First-principles data

Formula	Symmetry	Case	experimental value	Method	Remark	Result
RhAl5	P-62m	-	-	HISS	-	mean density of states in a window of roughly ±0.2 eV centred on E$_F$ 0.448 states/eV per atom
AlAs$_5$Ga$_2$In$_2$	I-4m2, no. 119	-	-	r2SCAN+SOC	-	average volume per atom 25 Å³ per atom
SrNiAuCd	R3m	+1.5% biaxial strain in the (11-20) plane	-	SevenNet-l3i5 (machine-learned potential)	-	strain energy E$_s$ 2.324 meV per atom; ⟨σ$_∥$⟩ (tension positive) 1.015 GPa
O$_2$S$_6$SiSn$_6$	Imm2, no. 44	-	-	r2SCAN+rVV10	-	ρ$_{calc}$ 4.318 g/cm^3; mean NN distance 2.233 Å; cell length a 8.007 Å; b lattice parameter 8.985 Å; unit cell dimension c 10.31 Å; average distance between each O atom and its closest neighbour 1.639 Å
Se$_2$TeZn$_3$	Imm2, no. 44	-	-	DFT (PBEsol)	doubtful	orientationally averaged electronic relative permittivity ε$_r$,∞ 8.135; long-wavelength index of refraction (isotropic average) 2.852
Se$_3$TeZn$_4$	Cm, no. 8	-	-	r2SCAN meta-GGA	-	direction-averaged hole mass m$_h$ (harmonic mean) 0.316 m₀
AlMgNi$_2$	Fm-3m, no. 225	-	-	DFT (PBEsol)	-	average volume per atom 13 Å³ per atom
Al$_3$As$_5$B$_2$	R3m, no. 160	-	-	r2SCAN meta-GGA	without LO-TO splitting	highest Γ-point phonon frequency 664 1/cm
Ni$_4$W	I4/m, no. 87	-	volume = 11.67 Å³/atom (diffraction)	CHGNet 0.3.0 (machine-learned potential)	-	average volume per atom 12 Å³ per atom
ZrCu2Ga	Fm-3m	-	-	WC	without LO-TO splitting	highest Γ-point phonon frequency 222 1/cm
AuLiSi$_2$Sr	I-4m2, no. 119	-	-	HSE06 hybrid DFT	-	elastic modulus C$_{33}$ 137.1 GPa; elastic modulus C$_{44}$ 57.74 GPa; ν$_{VRH}$ 0.206; aggregate compressional wave velocity V$_P$ 4.758 km s⁻¹; speed of sound (shear waves, polycrystal) 2.894 km s⁻¹; Debye temperature from elastic wave velocities 354.2 K
γ′-GaSe	R-3m	-4.5% biaxial strain in the (0001) plane	unstrained GaSe (P63/mmc): volume = 24.24 Å³/atom (diffraction)	HSE06+D3	-	average volume per atom 23 Å³ per atom
GaMgPt$_2$	P4/mmm, no. 123	-	-	DFT (PBEsol)	-	lowest ω$_{opt}$(Γ) (< 0 if imaginary) 65.10 1/cm; ρ$_{ph}$(300 K) in the ab plane 5.903 uOhm cm; 300 K lattice-scattering resistivity along c 5.445 uOhm cm; electron-phonon coupling constant λ 0.236; 300 K electron mean free path 28.23 nm
wurtzite AlP	P6$_3$mc, no. 186	at 3 GPa	AlP (zincblende, F-43m) at ambient pressure: smallest direct gap = 3.62 eV (300 K, excitonic gap, photoluminescence)	HSE06 hybrid DFT	-	calculated lowest direct bandgap 3.357 eV
Ba$_2$Rh$_2$Zn	R-3m, no. 166	-0.8% (0001) biaxial strain	-	DFT (PBEsol)	-	average volume per atom 32 Å³ per atom
AlB$_2$GaSb$_4$	Cm, no. 8	-	-	DFT (PBEsol)	-	Voigt–Reuss–Hill shear modulus 44.96 GPa; Young's modulus E in the Hill approximation 111.6 GPa; ν$_{VRH}$ 0.241; estimated Vickers hardness (empirical correlation) 6.788 GPa; aggregate compressional wave velocity V$_P$ 4.895 km s⁻¹; speed of sound (shear waves, polycrystal) 2.858 km s⁻¹